Calculated properties

crystal	symmetry	system	theory	remark	computed band gap [eV]	observed
Hf2ZrSe4Te2	C2/m	+1.2% biaxial strain in the (100) plane	PBE+D3(BJ)	-	0.00	-
Cs2HgTe2	Pbam, No. 55	keeping the Cs2HgSe2 lattice	HSE06@PBE	-	2.49	-
LaPdFeGe2	F222, No. 22	-2.4% isotropic strain within the (001) plane	DFT (PBEsol)	-	0.00	-
Cs2AuMnCl6	P-3m1, No. 164	under an applied pressure of 8 GPa	HSEsol	-	0.00	-
BiInSe3	-	ultrathin sheet, under an in-plane biaxial strain of +3%	HSE06 hybrid DFT	-	1.59	-
GeO2	Pccn, No. 56	-	DFT (PBE)	-	3.30	GeO2 (rutile, P42/mnm): band gap = 4.6 eV (single crystal, spectroscopic ellipsometry)
marcasite-type FeSe2	Pnnm, No. 58	-	WC	doubtful	0.30	band gap = 1.0 eV (orthorhombic)
Ga2O3	R3m	on the lattice of Al2O3	r2SCAN meta-GGA	-	3.90	unstrained Ga2O3 (phase not stated): band gap = 4.6 eV (probably optical gap)